Simulation summary

crystal  symmetry  system  theory  remark  result  lab value
ordered Mg₀.₅Zn₀.₅O  Pm  +2% (010) biaxial strain  PET-OMat-S (machine-learned potential)  -  elastic strain energy 5.688 meV per atom; avg. in-plane stress (+ = tension) 3.774 GPa  -
Al4TeSe2S  P3m1  +0.8% uniaxial strain along [1-100]  HSE06@PBE  -  calculated lowest direct bandgap 1.911 eV  -
ordered MoS₁.₅Se₀.₅  -  freestanding sheet  HSE03  doubtful  ionisation energy 6.25 eV  -
rock-salt tin monophosphide  Fm3̄m  -  GGA-PBEsol  -  crystallographic density D_x 5.929 g cm⁻³; average distance from each atom to its closest neighbor 2.757 angstrom; a-axis length 5.515 angstrom; average of the 6 shortest interatomic distances from the P site 2.757 angstrom  density 5.86 g/cm³ (NaCl type, high-pressure phase quenched to ambient, powder X-ray diffraction), a = 5.536 Å (NaCl type, high-pressure phase quenched to ambient, powder X-ray diffraction)
aluminium antimonide  Pmmn  -  SevenNet-0 (machine-learned potential)  -  volume 23.8 Å3/atom  AlSb (F-43m): volume 28.86 Å³/atom (diffraction)
alpha-pentatantalum trisilicide  -  -0.5% (001) biaxial strain  DFT-LDA  -  volume 15.3 Å3/atom  unstrained Ta5Si3 (I4/mcm): volume 15.44 Å³/atom (diffraction)
cubic diamond (carbon)  -  -  HSE  -  calculated band gap E_g 5.36 eV  band gap 5.45 eV (diamond, 298 K)
ZrHf₂N₄  Pm  -  GGA-PBE  -  electron effective mass m* 0.79 m0  -